formula; symmetry; system; method; calculated band gap Eg [eV]; expt.
CaBiTe2Br; C2/m, no. 12; -; r2SCAN+D3(BJ); 1.56; -
SrCF; C2/m; (010) surface, 8.1 Å film; vdW-DF3-opt1; 3.24; -
Rb2MgZn2Se4; C2/m; (010) surface, 4.0 Å film; HSE06 hybrid DFT; 2.96; -
Y6In3O2; I4/mmm, no. 139; (101) facet, 4.6 Å film; HSE06 hybrid DFT; 0.00; -
chromium monosilicide (CrSi); P4/nmm, no. 129; (001) facet, 10.3 Å film; PBEsol+DMFT; 0.00; bulk CrSi (P213): band gap = 0 eV (metallic, no gap)
V3Cr5; P4/mmm, no. 123; -; HISS; 0.00; -
Pd2P; Fm-3m, no. 225; -; vdW-DF3-opt2; 0.00; -
TiV2; P6_3/mmc, no. 194; -; r2SCAN meta-GGA; 0.00; -
Zr2Sn; Pnma, no. 62; (100) facet, 11.8 Å film; HISS; 0.00; -
MgPd2As; -; (001) surface slab, about 8 Å thick (on the ordered crystal's own axes), with Cd for the outermost Mg; DFT (PBEsol); 0.00; -
Au8Ag3Al2; Cmmm, no. 65; (010) facet, 22.4 Å film; DFT (PBEsol); 0.00; -
Nb4Ru; C2/m, no. 12; (100) facet, 12.9 Å film; DFT (PBEsol); 0.00; -
NiCu; Pnma; (100) surface, 10.5 Å film; HSE06 hybrid DFT; 0.00; -
Al3B3N3Sb2P; P31m, no. 157; -; vdW-DF3-opt2; 0.00; -
CdSn5Te5S; Cm, no. 8; -; GW (G0W0 from r2SCAN); 0.43; -
Hf6Fe5Ni; Immm, no. 71; (001) facet, 6.6 Å film; HISS; 0.00; -
Mn2Fe5; P-1; (001) surface, 12.3 Å film; HSE12s; 0.00; -
Pb2SeTe; I41/amd; (100) surface, 6.3 Å film; HSE06 hybrid DFT; 1.68; bulk PbSe0.5Te0.5 (alloy, Fm-3m): band gap = 0.3 eV (300 K, optical gap)
TiCu2Al4; R3m, no. 160; (11-20) facet, 4.2 Å film; r2SCAN+rVV10; 0.00; -
Y3AsS2; P-3m1, no. 164; (10-10) facet, 3.4 Å film; DFT (PBEsol); 0.00; -
ordered Al0.8Ga0.2P0.6As0.4; Cm, no. 8; -; DFT (PBEsol); 1.14; -
lithium tellurate (Li2TeO4); P4_122, no. 91; -; GW (G0W0 from r2SCAN); 5.19; -
Ge2SbAsF10; P1, no. 1; -; r2SCAN+rVV10; 4.62; -
IrSb2; P2_1/c, no. 14; -; HSE06 hybrid DFT; 0.75; band gap = 0.98 eV (polycrystal, from high-temperature transport measurements)